Relaxed structures from a DFT study of vanadium (V, which isn't a vacancy) on Ta's site in LiTaO3 (R3c)

They can include metastable forms and reference structures, such as a clean host or a free molecule. Learned potentials proposed many of the starting structures, and made any amorphous part.

A periodic cell (Li16O48Ta15V, charge -1, net moment 1 μB), relaxed in HSE06 with forces of up to 0.16 eV/Å left:
80
Lattice="5.1374 -8.8982 0 -5.1374 -8.8982 0 -5.1374 -2.9661 -9.201" pbc="T T T"
Li -5.143 -11.84 -9.191
Li -7.666 -7.418 -9.185
Li -2.573 -7.429 -9.187
Li 0.015 -11.873 -9.014
Ta -5.135 -14.834 -8.476
Ta -7.734 -10.38 -8.472
Ta -2.533 -10.416 -8.453
Ta -5.127 -5.912 -8.471
O -4.184 -19.517 -7.496
O -4.146 -16.145 -7.509
O -1.645 -15.059 -7.534
O -6.773 -15.036 -7.521
O -4.495 -13.309 -7.513
O -6.694 -11.684 -7.523
O -1.51 -11.65 -7.481
O -4.191 -10.603 -7.515
O -7.073 -8.849 -7.52
O -1.937 -8.846 -7.521
O -4.132 -7.245 -7.516
O -4.556 -4.416 -7.494
Li -5.138 -8.901 -6.899
Li -2.635 -4.414 -6.884
Li -2.467 -13.313 -6.847
Li -0.007 -8.985 -6.846
Ta -2.569 -16.315 -6.187
Ta -5.14 -11.867 -6.191
V 0.065 -11.86 -6.151
Ta -2.566 -7.417 -6.193
O -3.598 -3.188 -5.257
O -3.558 -17.615 -5.209
O -3.188 -14.784 -5.229
O -6.172 -13.156 -5.228
O -1.027 -13.107 -5.209
O -3.526 -12.069 -5.201
O -5.767 -10.33 -5.228
O -0.599 -10.34 -5.212
O -3.567 -8.72 -5.217
O -6.067 -7.622 -5.217
O -0.942 -7.621 -5.216
O -3.205 -5.88 -5.231
Li -0.01 -14.776 -4.636
Li -2.526 -10.405 -4.616
Li 2.549 -10.385 -4.601
Li 0.025 -5.936 -4.538
Ta -2.515 -13.337 -3.923
Ta -0.026 -8.952 -3.924
Ta -5.135 -8.898 -3.883
Ta -2.576 -4.47 -3.884
O -1.958 -2.913 -2.951
O -1.633 -18.006 -2.918
O -1.55 -14.66 -2.919
O -4.191 -13.582 -2.939
O 0.928 -13.559 -2.923
O -1.949 -11.819 -2.895
O -4.143 -10.205 -2.909
O 1.007 -10.204 -2.907
O -1.649 -9.119 -2.914
O -4.496 -7.374 -2.916
O 0.604 -7.382 -2.933
O -1.581 -5.745 -2.924
Li -0.005 -11.865 -2.293
Li 2.538 -7.413 -2.287
Li 0.008 -3.006 -2.28
Li -2.544 -7.417 -2.25
Ta -0.006 -14.841 -1.584
Ta -2.57 -10.38 -1.58
Ta 2.572 -10.384 -1.586
Ta 0.039 -5.941 -1.591
O -0.992 -16.14 -0.605
O -0.622 -13.304 -0.622
O -3.568 -11.682 -0.602
O 1.569 -11.689 -0.616
O -0.933 -10.593 -0.61
O -3.198 -8.851 -0.613
O 1.956 -8.862 -0.607
O -1.005 -7.229 -0.626
O 1.653 -6.16 -0.621
O -3.504 -6.142 -0.615
O -0.613 -4.406 -0.64
O -0.936 -1.706 -0.621

A periodic cell (Li16O48Ta15V, charge -2, net moment 2 μB), relaxed in HSE06 with forces of up to 0.13 eV/Å left:
80
Lattice="5.1374 -8.8982 0 -5.1374 -8.8982 0 -5.1374 -2.9661 -9.201" pbc="T T T"
Li -5.148 -11.827 -9.2
Li -7.656 -7.418 -9.192
Li -2.586 -7.448 -9.194
Li 0.007 -11.865 -9.035
Ta -5.139 -14.833 -8.47
Ta -7.723 -10.383 -8.476
Ta -2.558 -10.399 -8.47
Ta -5.124 -5.922 -8.476
O -4.176 -19.502 -7.529
O -4.148 -16.146 -7.504
O -1.641 -15.062 -7.526
O -6.774 -15.026 -7.51
O -4.489 -13.309 -7.513
O -6.684 -11.687 -7.522
O -1.566 -11.667 -7.527
O -4.207 -10.591 -7.517
O -7.068 -8.85 -7.518
O -1.936 -8.84 -7.527
O -4.132 -7.259 -7.516
O -4.511 -4.437 -7.525
Li -2.456 -13.319 -6.852
Li -5.139 -8.902 -6.903
Li -0.019 -9.008 -6.844
Li -2.647 -4.383 -6.837
Ta -2.573 -16.316 -6.184
Ta -5.133 -11.874 -6.183
V 0.007 -11.872 -6.221
Ta -2.565 -7.415 -6.182
O -3.551 -17.621 -5.204
O -3.209 -14.799 -5.22
O -6.124 -13.178 -5.22
O -1.05 -13.184 -5.193
O -3.516 -12.056 -5.201
O -5.768 -10.333 -5.221
O -0.623 -10.293 -5.182
O -3.564 -8.728 -5.211
O -6.067 -7.623 -5.213
O -0.937 -7.61 -5.212
O -3.207 -5.906 -5.214
O -3.47 -3.212 -5.194
Li 0 -14.78 -4.636
Li -2.522 -10.402 -4.618
Li 2.531 -10.409 -4.628
Li 0.003 -5.933 -4.513
Ta -2.492 -13.342 -3.93
Ta -0.036 -8.969 -3.931
Ta -5.138 -8.9 -3.882
Ta -2.612 -4.39 -3.924
O -1.631 -17.997 -2.91
O -1.558 -14.669 -2.895
O -4.189 -13.567 -2.939
O 0.93 -13.56 -2.9
O -1.936 -11.813 -2.9
O -4.146 -10.207 -2.906
O 1.009 -10.204 -2.891
O -1.65 -9.104 -2.891
O -4.494 -7.379 -2.912
O 0.62 -7.369 -2.937
O -1.565 -5.739 -2.938
O -1.923 -2.908 -2.903
Li -0.001 -11.865 -2.296
Li -2.528 -7.381 -2.275
Li 2.516 -7.404 -2.276
Li 0.015 -3.014 -2.279
Ta -0.001 -14.838 -1.583
Ta -2.568 -10.38 -1.584
Ta 2.575 -10.387 -1.581
Ta 0.007 -5.936 -1.64
O -0.994 -16.136 -0.608
O -0.624 -13.302 -0.613
O -3.565 -11.699 -0.617
O 1.571 -11.688 -0.605
O -0.934 -10.593 -0.605
O -3.203 -8.864 -0.607
O 1.941 -8.855 -0.617
O -1.014 -7.234 -0.639
O 1.637 -6.159 -0.633
O -3.498 -6.137 -0.616
O -0.618 -4.4 -0.64
O -0.934 -1.693 -0.605

A periodic cell (Li16O48Ta15V, charge -3, net moment 3 μB), relaxed in HSE06 with forces of up to 0.13 eV/Å left:
80
Lattice="5.1374 -8.8982 0 -5.1374 -8.8982 0 -5.1374 -2.9661 -9.201" pbc="T T T"
Li 0.001 -11.862 -9.002
Ta -5.139 -14.832 -8.473
Ta -7.717 -10.376 -8.487
Ta -2.572 -10.397 -8.481
Ta -5.118 -5.926 -8.488
O -4.157 -19.454 -7.563
O -1.624 -11.672 -7.559
O -4.5 -4.473 -7.552
O -4.151 -16.148 -7.506
O -1.647 -15.059 -7.519
O -6.773 -15.024 -7.51
O -4.485 -13.311 -7.513
O -6.687 -11.692 -7.514
O -4.228 -10.586 -7.515
O -7.056 -8.838 -7.514
O -1.936 -8.84 -7.522
O -4.125 -7.27 -7.513
Li -5.136 -8.899 -6.921
Li -2.439 -13.314 -6.841
Li -0.023 -9.022 -6.838
Li -2.664 -4.361 -6.829
V 0.003 -11.864 -6.269
Ta -2.57 -16.311 -6.189
Ta -5.134 -11.876 -6.185
Ta -2.565 -7.413 -6.184
O -3.546 -17.618 -5.204
O -3.232 -14.809 -5.215
O -6.1 -13.191 -5.211
O -1.081 -13.225 -5.154
O -3.518 -12.055 -5.2
O -5.771 -10.335 -5.213
O -0.635 -10.25 -5.152
O -3.566 -8.731 -5.208
O -6.065 -7.621 -5.207
O -0.936 -7.594 -5.211
O -3.205 -5.912 -5.209
O -3.404 -3.219 -5.159
Li 0.008 -14.77 -4.643
Li -2.516 -10.409 -4.633
Li 2.526 -10.405 -4.645
Li 0.001 -5.93 -4.495
Ta -2.486 -13.358 -3.937
Ta -0.041 -8.966 -3.938
Ta -5.139 -8.9 -3.88
Ta -2.604 -4.373 -3.931
O -1.628 -17.992 -2.906
O -1.566 -14.683 -2.873
O -4.211 -13.564 -2.931
O 0.93 -13.565 -2.896
O -1.946 -11.816 -2.89
O -4.153 -10.208 -2.9
O 1.016 -10.209 -2.891
O -1.657 -9.1 -2.876
O -4.49 -7.384 -2.908
O 0.635 -7.369 -2.928
O -1.557 -5.764 -2.935
O -1.906 -2.913 -2.874
Li 0.001 -11.866 -2.33
Li -2.52 -7.373 -2.269
Li 2.512 -7.399 -2.268
Li 0.019 -3.022 -2.269
Ta 0.003 -5.932 -1.661
Ta 0.001 -14.839 -1.587
Ta -2.564 -10.378 -1.591
Ta 2.572 -10.385 -1.587
O -0.986 -16.138 -0.605
O -0.624 -13.304 -0.608
O -3.564 -11.704 -0.623
O 1.569 -11.688 -0.601
O -0.933 -10.594 -0.602
O -3.204 -8.866 -0.607
O 1.926 -8.852 -0.631
O -1.005 -7.241 -0.641
O -3.489 -6.129 -0.627
O 1.637 -6.148 -0.639
O -0.63 -4.41 -0.638
O -0.939 -1.689 -0.604
Li -0.014 -8.855 -0.008
Li -2.516 -4.45 0.001
Li 2.549 -4.487 -0.005

A periodic cell (Li16O48Ta15V, charge -4, net moment 4 μB), relaxed in HSE06:
80
Lattice="5.1374 -8.8982 0 -5.1374 -8.8982 0 -5.1374 -2.9661 -9.201" pbc="T T T"
Li -5.143 -11.824 -9.198
Li -2.577 -7.46 -9.198
Li -0.004 -11.847 -9.006
Ta -5.122 -14.858 -8.511
Ta -7.716 -10.371 -8.482
Ta -2.556 -10.419 -8.508
Ta -5.121 -5.922 -8.485
O -4.168 -19.444 -7.567
O -1.623 -11.7 -7.563
O -4.48 -4.467 -7.558
O -4.14 -16.164 -7.507
O -1.647 -15.055 -7.519
O -6.784 -15.025 -7.506
O -4.519 -13.326 -7.478
O -6.698 -11.69 -7.512
O -4.238 -10.584 -7.515
O -1.965 -8.857 -7.488
O -7.044 -8.84 -7.51
O -4.138 -7.269 -7.514
Li -2.455 -13.318 -6.85
Li -5.118 -8.905 -6.917
Li -0.041 -9.023 -6.847
Li -2.649 -4.364 -6.83
V 0.002 -11.865 -6.269
Ta -2.575 -16.314 -6.186
Ta -5.106 -11.876 -6.215
Ta -2.537 -7.395 -6.217
O -3.544 -17.626 -5.203
O -3.235 -14.81 -5.213
O -6.096 -13.172 -5.179
O -1.07 -13.244 -5.157
O -3.498 -12.052 -5.2
O -5.779 -10.339 -5.205
O -0.651 -10.244 -5.16
O -3.565 -8.704 -5.183
O -6.071 -7.615 -5.207
O -0.922 -7.586 -5.208
O -3.217 -5.902 -5.204
O -3.405 -3.197 -5.165
Li 0.017 -14.779 -4.623
Li -2.525 -10.388 -4.643
Li -2.596 -1.509 -4.631
Li -0.004 -5.913 -4.507
Ta -2.596 -4.389 -3.968
Ta -2.482 -13.351 -3.936
Ta -0.045 -8.965 -3.937
Ta -5.122 -8.924 -3.92
O -1.64 -17.996 -2.905
O -1.581 -14.68 -2.868
O -4.214 -13.561 -2.933
O 0.916 -13.564 -2.899
O -1.93 -11.814 -2.891
O -4.143 -10.224 -2.904
O 1.004 -10.211 -2.895
O -1.658 -9.094 -2.874
O -4.526 -7.402 -2.873
O 0.643 -7.368 -2.927
O -1.555 -5.778 -2.93
O -1.935 -2.933 -2.845
Li 0.019 -11.872 -2.329
Li -2.535 -7.375 -2.277
Li 2.526 -7.404 -2.261
Li 0.002 -3.023 -2.284
Ta 0 -5.934 -1.661
Ta 0.026 -14.837 -1.616
Ta -2.569 -10.38 -1.587
Ta 2.599 -10.368 -1.618
O -0.993 -16.119 -0.574
O -0.635 -13.304 -0.596
O -3.561 -11.715 -0.624
O 1.568 -11.664 -0.576
O -0.937 -10.587 -0.601
O -3.205 -8.867 -0.606
O 1.908 -8.844 -0.626
O -1.003 -7.248 -0.636
O -3.47 -6.126 -0.628
O 1.633 -6.141 -0.636
O -0.632 -4.406 -0.638
O -0.925 -1.688 -0.604
Li -2.519 -4.432 -0.015

A periodic cell (Li16O48Ta15V, charge +1, net moment 1 μB), relaxed in HSE06 with forces of up to 0.18 eV/Å left:
80
Lattice="5.1374 -8.8982 0 -5.1374 -8.8982 0 -5.1374 -2.9661 -9.201" pbc="T T T"
Li -2.641 -16.358 -9.184
Li -7.672 -16.321 -9.175
Li -5.133 -11.866 -9.159
Li -0.046 -11.781 -9.16
Ta -5.204 -6.054 -8.595
Ta -5.132 -14.817 -8.478
Ta -7.757 -10.419 -8.449
Ta -2.526 -10.419 -8.439
O -4.206 -19.613 -7.481
O -4.125 -16.134 -7.519
O -6.759 -15.046 -7.515
O -1.621 -15.038 -7.52
O -4.494 -13.298 -7.517
O -6.684 -11.691 -7.519
O -1.493 -11.648 -7.488
O -4.194 -10.596 -7.512
O -7.101 -8.862 -7.523
O -1.942 -8.837 -7.517
O -4.145 -7.204 -7.52
O -4.449 -4.442 -7.431
Li -7.654 -13.341 -6.858
Li -2.494 -13.299 -6.892
Li -5.143 -8.909 -6.864
Li 0.011 -8.944 -6.915
Ta -2.567 -16.323 -6.189
Ta -5.128 -11.847 -6.195
Ta -2.561 -7.412 -6.19
V -0.006 -11.794 -6.014
O -0.921 -13.052 -5.291
O -3.588 -17.618 -5.22
O -3.153 -14.761 -5.233
O -6.178 -13.138 -5.227
O -3.496 -12.083 -5.217
O -0.602 -10.408 -5.232
O -5.756 -10.326 -5.225
O -3.571 -8.708 -5.225
O -0.934 -7.652 -5.208
O -6.071 -7.632 -5.226
O -3.195 -5.855 -5.244
O -3.64 -3.131 -5.232
Li -2.559 -19.26 -4.577
Li -5.137 -14.806 -4.63
Li -2.602 -10.385 -4.564
Li -5.124 -5.923 -4.59
Ta -2.607 -13.34 -3.876
Ta -5.136 -8.885 -3.882
Ta 0.016 -8.873 -3.865
Ta -2.555 -4.48 -3.871
O -1.542 -14.629 -2.957
O -1.628 -18.011 -2.914
O -4.203 -13.56 -2.917
O 0.939 -13.555 -2.925
O -1.935 -11.81 -2.936
O -4.118 -10.197 -2.93
O 1.011 -10.19 -2.912
O -1.621 -9.12 -2.93
O -4.504 -7.358 -2.927
O 0.659 -7.367 -2.915
O -1.561 -5.758 -2.924
O -1.953 -2.91 -2.943
Li -5.139 -11.842 -2.362
Li -2.518 -16.307 -2.254
Li 0.001 -11.863 -2.285
Li -2.589 -7.431 -2.256
Ta -0.003 -14.819 -1.591
Ta -2.566 -10.39 -1.581
Ta 2.572 -10.375 -1.578
Ta 0.024 -6.008 -1.568
O -1.03 -16.114 -0.635
O -0.615 -13.291 -0.628
O -3.587 -11.691 -0.618
O 1.576 -11.685 -0.619
O -0.933 -10.596 -0.618
O -3.203 -8.866 -0.617
O 1.959 -8.852 -0.606
O -1.01 -7.25 -0.616
O -3.524 -6.177 -0.601
O 1.623 -6.133 -0.602
O -0.682 -4.427 -0.646
O -0.914 -1.68 -0.593

A periodic cell (Li16O48Ta15V, charge +4), relaxed in DD-RSH-CAM with forces of up to 0.12 eV/Å left:
80
Lattice="5.1374 -8.8982 0 -5.1374 -8.8982 0 -5.1374 -2.9661 -9.201" pbc="T T T"
Li -2.678 -16.352 -9.141
Li -5.085 -11.922 -9.112
Li -2.544 -7.369 -9.097
Ta -5.192 -6.076 -8.567
Ta -5.152 -14.821 -8.51
Ta -7.659 -10.363 -8.502
Ta -2.592 -10.347 -8.512
O -4.181 -10.66 -7.479
O -1.936 -8.898 -7.482
O -7.126 -8.818 -7.493
O -4.114 -7.253 -7.49
O -4.28 -19.288 -7.403
O -4.088 -16.002 -7.424
O -6.721 -15.112 -7.447
O -1.557 -14.972 -7.425
O -4.608 -13.304 -7.446
O -1.526 -11.684 -7.393
O -6.774 -11.625 -7.416
O -4.381 -4.471 -7.389
Li -2.673 -13.374 -6.98
Li -5.151 -17.494 -6.877
Li -7.54 -13.398 -6.929
Li -5.144 -8.919 -6.874
V -0.133 -11.313 -6.447
Ta -2.604 -7.471 -6.17
Ta -2.504 -16.289 -6.148
O 0.216 -13.244 -6.102
Ta -5.155 -11.829 -6.148
Li -5.14 -14.827 -5.537
O 1.087 -12.366 -5.46
O -3.073 -14.678 -5.193
O -6.243 -13.142 -5.21
O -0.659 -10.355 -5.238
O -5.769 -10.325 -5.172
O -3.567 -8.759 -5.168
O -0.913 -7.68 -5.223
O -6.039 -7.635 -5.169
O -3.568 -17.514 -5.144
O -3.53 -12.128 -5.141
O -3.131 -5.956 -5.135
Li -2.604 -10.424 -4.501
Li -2.485 -19.071 -4.4
Li -5.021 -6.097 -4.424
Ta -5.118 -8.912 -3.871
Ta 0.022 -8.772 -3.819
Ta -2.49 -4.624 -3.784
Ta -2.833 -13.366 -3.712
O -2.057 -2.95 -2.99
O -1.595 -18.063 -2.858
O -1.587 -14.564 -2.926
O 0.92 -13.621 -2.948
O -1.989 -11.827 -2.934
O 1.018 -10.166 -2.948
O -1.597 -9.125 -2.887
O -4.565 -7.386 -2.858
O -4.129 -10.166 -2.824
O 0.675 -7.356 -2.782
O -4.342 -13.483 -2.715
O -1.605 -5.838 -2.748
Li -0.007 -11.87 -2.446
Li -2.454 -16.343 -2.341
Li -2.668 -7.505 -2.292
Li -0.126 -2.828 -2.347
Ta -0.021 -14.793 -1.559
Ta -2.547 -10.384 -1.551
Ta 2.514 -10.418 -1.576
Ta -0.009 -6.007 -1.499
Li -5.17 -8.928 -0.791
O -0.946 -1.804 -0.659
O -1.065 -16.129 -0.645
O -0.646 -13.303 -0.57
O 1.541 -11.714 -0.599
O -0.934 -10.582 -0.573
O -3.184 -8.832 -0.586
O -3.554 -6.165 -0.564
O -3.571 -11.623 -0.502
O 1.98 -8.91 -0.54
O -0.99 -7.276 -0.49
O 1.605 -6.139 -0.511
O -0.695 -4.5 -0.492

A periodic cell (Li16O48Ta15V, charge +3, net moment 1 μB), relaxed in DD-RSH-CAM with forces of up to 0.12 eV/Å left:
80
Lattice="5.1374 -8.8982 0 -5.1374 -8.8982 0 -5.1374 -2.9661 -9.201" pbc="T T T"
Li -5.081 -11.966 -9.168
Li -2.596 -16.285 -9.145
Li -2.574 -7.332 -9.129
Ta -2.656 -10.297 -8.564
Ta -5.16 -14.847 -8.485
Ta -7.636 -10.383 -8.521
Ta -5.129 -5.832 -8.44
O -4.58 -4.275 -7.551
O -4.272 -19.441 -7.547
O -4.102 -16.061 -7.472
O -6.769 -15.081 -7.503
O -1.616 -15.01 -7.484
O -4.599 -13.284 -7.513
O -1.594 -11.692 -7.481
O -4.199 -10.637 -7.508
O -7.107 -8.852 -7.506
O -1.981 -8.872 -7.514
O -4.12 -7.154 -7.478
O -6.785 -11.667 -7.418
Li -7.722 -13.402 -7.013
Li -2.737 -13.417 -6.972
Li -5.144 -17.633 -6.86
Li -5.134 -8.886 -6.846
V -0.163 -11.512 -6.616
Ta -2.507 -16.311 -6.19
Ta -5.16 -11.864 -6.168
Ta -2.597 -7.438 -6.18
O -0.586 -10.432 -5.422
O -3.581 -17.553 -5.203
O -3.054 -14.705 -5.209
O -6.207 -13.139 -5.169
O 0.038 -12.856 -5.174
O -3.493 -12.157 -5.208
O -5.746 -10.34 -5.204
O -3.583 -8.726 -5.205
O -6.052 -7.652 -5.203
O -0.924 -7.694 -5.241
O -3.131 -5.91 -5.154
O 1.202 -12.32 -5.141
Li -5.133 -14.884 -4.906
Li -2.56 -10.418 -4.593
Li -2.489 -19.087 -4.444
Li -5.034 -6.091 -4.425
Ta -5.122 -8.928 -3.87
Ta -2.772 -13.372 -3.751
Ta 0.039 -8.816 -3.85
Ta -2.489 -4.598 -3.76
O -1.954 -11.842 -2.972
O 1.021 -10.2 -2.97
O -1.606 -9.169 -2.969
O -2.011 -2.949 -2.96
O -1.628 -18.054 -2.925
O -1.552 -14.581 -2.942
O 0.984 -13.628 -2.855
O -4.122 -10.2 -2.886
O -4.553 -7.387 -2.892
O 0.636 -7.362 -2.874
O -4.318 -13.534 -2.826
O -1.577 -5.871 -2.793
Li -2.507 -16.348 -2.377
Li 0.002 -11.883 -2.32
Li -2.648 -7.543 -2.33
Li -0.072 -2.873 -2.213
Ta -2.539 -10.404 -1.597
Ta 2.525 -10.402 -1.586
Ta -0.004 -14.829 -1.543
Ta -0.058 -5.919 -1.479
O -0.954 -1.75 -0.666
O -1.041 -16.148 -0.619
O -0.633 -13.318 -0.585
O 1.54 -11.68 -0.608
O -3.582 -11.645 -0.595
O -0.93 -10.626 -0.627
O 1.953 -8.866 -0.607
O -3.131 -8.838 -0.649
O -3.523 -6.181 -0.569
O 1.63 -6.107 -0.59
O -0.952 -7.283 -0.505
O -0.638 -4.434 -0.547
Li -5.116 -8.935 -0.378

A periodic cell (Li16O48Ta15V, charge +2), relaxed in DD-RSH-CAM with forces of up to 0.12 eV/Å left:
80
Lattice="5.1374 -8.8982 0 -5.1374 -8.8982 0 -5.1374 -2.9661 -9.201" pbc="T T T"
Li -2.684 -16.33 -9.145
Li -5.086 -11.918 -9.147
Li -2.533 -7.418 -9.137
Ta -5.231 -6.089 -8.567
Ta -5.149 -14.82 -8.471
Ta -7.666 -10.39 -8.489
Ta -2.528 -10.398 -8.448
O -4.191 -19.525 -7.471
O -4.14 -16.106 -7.487
O -6.766 -15.05 -7.501
O -1.676 -15.094 -7.539
O -4.522 -13.288 -7.522
O -6.694 -11.669 -7.476
O -1.47 -11.57 -7.535
O -4.178 -10.619 -7.493
O -7.127 -8.871 -7.499
O -1.961 -8.804 -7.538
O -4.157 -7.222 -7.492
O -4.711 -4.477 -7.212
Li -2.448 -13.273 -6.954
Li -5.168 -17.694 -6.924
Li -5.141 -8.926 -6.825
Li -2.493 -4.488 -6.784
Ta -2.569 -16.305 -6.17
Ta -5.107 -11.86 -6.192
V 0.246 -11.594 -6.168
Ta -2.589 -7.43 -6.194
O -0.383 -13.329 -6.04
O -3.532 -3.048 -5.269
O -3.61 -17.584 -5.197
O -3.11 -14.741 -5.179
O -6.147 -13.135 -5.198
O -3.431 -12.144 -5.22
O -0.568 -10.483 -5.208
O -5.699 -10.344 -5.204
O -3.581 -8.697 -5.2
O -6.087 -7.664 -5.219
O -0.952 -7.712 -5.218
O -3.119 -5.849 -5.229
Li -0.086 -5.98 -4.735
Li -2.587 -10.414 -4.568
Li -5.049 -5.992 -4.624
Li -2.51 -19.212 -4.526
Ta -5.138 -8.895 -3.868
Ta 0.009 -8.873 -3.851
Ta -2.782 -13.353 -3.756
Ta -2.535 -4.48 -3.841
O -1.551 -14.562 -2.979
O 0.933 -13.55 -2.96
O -1.623 -18.037 -2.909
O -1.993 -11.838 -2.92
O -4.125 -10.182 -2.889
O 1.01 -10.172 -2.9
O -1.622 -9.15 -2.915
O -4.533 -7.344 -2.939
O 0.61 -7.348 -2.904
O -1.585 -5.761 -2.885
O -1.968 -2.912 -2.92
O -4.322 -13.506 -2.818
Li -2.496 -16.329 -2.258
Li -0.022 -11.858 -2.281
Li -5.221 -11.743 -2.321
Li -2.637 -7.442 -2.337
Ta 0 -14.801 -1.6
Ta -2.583 -10.376 -1.554
Ta 2.544 -10.382 -1.562
Ta -0.007 -6.02 -1.534
O -1.058 -16.078 -0.678
O -0.6 -13.285 -0.623
O 1.544 -11.67 -0.608
O -0.957 -10.609 -0.608
O -3.21 -8.867 -0.578
O 1.97 -8.843 -0.605
O -1.009 -7.292 -0.579
O -3.534 -6.186 -0.602
O 1.592 -6.12 -0.615
O -0.703 -4.473 -0.566
O -0.948 -1.733 -0.59
O -3.619 -11.632 -0.523
Li 5.052 -8.847 -0.03

A periodic cell (Li16O48Ta15V, charge +1, net moment 1 μB), relaxed in DD-RSH-CAM with forces of up to 0.12 eV/Å left:
80
Lattice="5.1374 -8.8982 0 -5.1374 -8.8982 0 -5.1374 -2.9661 -9.201" pbc="T T T"
Li -2.572 -16.274 -9.178
Li -5.048 -11.915 -9.192
Li -2.556 -7.412 -9.16
Li -0.043 -11.962 -9.113
Ta -7.549 -10.365 -8.608
Ta -5.152 -14.83 -8.479
Ta -2.509 -10.412 -8.444
Ta -5.126 -5.876 -8.439
O -4.125 -16.101 -7.505
O -6.768 -15.051 -7.512
O -1.631 -15.067 -7.51
O -4.532 -13.293 -7.524
O -6.702 -11.649 -7.509
O -1.452 -11.621 -7.482
O -4.162 -10.629 -7.51
O -7.109 -8.873 -7.522
O -1.954 -8.839 -7.518
O -4.125 -7.212 -7.502
O -4.586 -4.36 -7.509
O -4.194 -19.431 -7.428
Li -2.531 -13.323 -6.913
Li -5.12 -8.898 -6.86
Li -2.657 -4.412 -6.897
Li -0.035 -8.854 -6.837
Ta -2.57 -16.316 -6.19
Ta -5.137 -11.861 -6.189
Ta -2.586 -7.422 -6.198
V -0.057 -11.894 -6.008
O -3.669 -3.177 -5.3
O -3.609 -17.621 -5.239
O -3.148 -14.776 -5.208
O -6.19 -13.128 -5.222
O -0.962 -13.09 -5.23
O -3.512 -12.112 -5.209
O -0.588 -10.488 -5.237
O -5.738 -10.331 -5.226
O -3.588 -8.699 -5.215
O -6.09 -7.652 -5.219
O -0.945 -7.698 -5.229
O -3.171 -5.876 -5.221
Li -5.152 -14.847 -4.646
Li -2.596 -10.388 -4.579
Li 2.563 -10.366 -4.579
Li -5.103 -5.962 -4.58
Ta -2.592 -13.345 -3.869
Ta -5.148 -8.899 -3.879
Ta 0.021 -8.864 -3.861
Ta -2.554 -4.494 -3.868
O -1.987 -2.912 -2.965
O -1.633 -18.027 -2.922
O -1.552 -14.616 -2.92
O -4.208 -13.556 -2.907
O 0.942 -13.576 -2.928
O -1.968 -11.82 -2.916
O -4.125 -10.176 -2.906
O 1.009 -10.186 -2.919
O -1.622 -9.141 -2.937
O -4.532 -7.359 -2.933
O 0.623 -7.369 -2.926
O -1.555 -5.744 -2.913
Li -2.591 -7.445 -2.375
Li 0 -11.864 -2.292
Li 2.596 -7.432 -2.263
Li -0.033 -2.916 -2.271
Ta 0.008 -14.829 -1.577
Ta -2.572 -10.386 -1.577
Ta 2.561 -10.394 -1.592
Ta 0.069 -5.867 -1.567
O -0.987 -16.118 -0.604
O -0.6 -13.301 -0.619
O -3.581 -11.659 -0.599
O 1.547 -11.666 -0.619
O -0.947 -10.6 -0.616
O 2.002 -8.856 -0.605
O -3.19 -8.841 -0.597
O -0.947 -7.257 -0.632
O -3.492 -6.167 -0.616
O 1.649 -6.154 -0.616
O -0.613 -4.425 -0.605
O -0.947 -1.753 -0.636

A periodic cell (Li16O48Ta15V), relaxed in DD-RSH-CAM with forces of up to 0.17 eV/Å left:
80
Lattice="5.1374 -8.8982 0 -5.1374 -8.8982 0 -5.1374 -2.9661 -9.201" pbc="T T T"
Li -5.14 -11.856 -9.184
Li -7.689 -7.415 -9.185
Li -2.568 -7.429 -9.185
Li 0.003 -11.863 -9.015
Ta -5.138 -14.832 -8.482
Ta -7.761 -10.398 -8.451
Ta -2.528 -10.425 -8.449
Ta -5.123 -5.877 -8.449
O -4.186 -19.557 -7.494
O -4.124 -16.117 -7.511
O -6.759 -15.06 -7.516
O -1.626 -15.06 -7.516
O -4.524 -13.305 -7.518
O -6.691 -11.673 -7.512
O -1.515 -11.643 -7.489
O -4.188 -10.621 -7.513
O -7.1 -8.853 -7.516
O -1.954 -8.852 -7.52
O -4.118 -7.214 -7.509
O -4.568 -4.387 -7.494
Li -2.508 -13.308 -6.893
Li 0.008 -8.971 -6.893
Li -5.136 -8.901 -6.908
Li -2.634 -4.423 -6.894
Ta -2.553 -16.317 -6.202
Ta -5.143 -11.857 -6.198
Ta -2.573 -7.433 -6.201
V 0.002 -11.866 -6.037
O -0.944 -13.048 -5.267
O -0.548 -10.447 -5.272
O -3.634 -3.193 -5.269
O -3.586 -17.597 -5.219
O -3.134 -14.764 -5.227
O -6.182 -13.135 -5.221
O -3.514 -12.105 -5.216
O -5.743 -10.334 -5.224
O -3.581 -8.708 -5.219
O -0.941 -7.689 -5.223
O -6.077 -7.646 -5.217
O -3.163 -5.885 -5.224
Li -2.572 -10.4 -4.593
Li 2.557 -10.371 -4.598
Li -5.115 -5.927 -4.6
Li 0.003 -5.934 -4.599
Ta -2.614 -13.344 -3.869
Ta -5.139 -8.899 -3.88
Ta 0.027 -8.863 -3.87
Ta -2.551 -4.494 -3.869
O -1.614 -9.152 -2.954
O -1.98 -2.918 -2.958
O -1.624 -18.024 -2.917
O -1.539 -14.617 -2.947
O -4.198 -13.577 -2.915
O 0.946 -13.58 -2.933
O -1.955 -11.82 -2.935
O -4.124 -10.189 -2.914
O 1.016 -10.187 -2.929
O -4.52 -7.371 -2.92
O 0.617 -7.367 -2.918
O -1.552 -5.745 -2.912
Li 0.001 -11.867 -2.304
Li -2.562 -7.436 -2.263
Li 2.581 -7.404 -2.262
Li -0.018 -2.962 -2.265
Ta 0.002 -14.832 -1.586
Ta -2.564 -10.387 -1.587
Ta 2.569 -10.389 -1.587
Ta 0.002 -5.933 -1.508
O -1.017 -16.113 -0.623
O -0.605 -13.302 -0.627
O -3.577 -11.664 -0.608
O 1.557 -11.673 -0.622
O -0.941 -10.613 -0.621
O -3.16 -8.852 -0.628
O 1.969 -8.86 -0.614
O -1.009 -7.229 -0.613
O -3.518 -6.165 -0.608
O 1.633 -6.161 -0.614
O -0.612 -4.403 -0.617
O -0.945 -1.725 -0.624
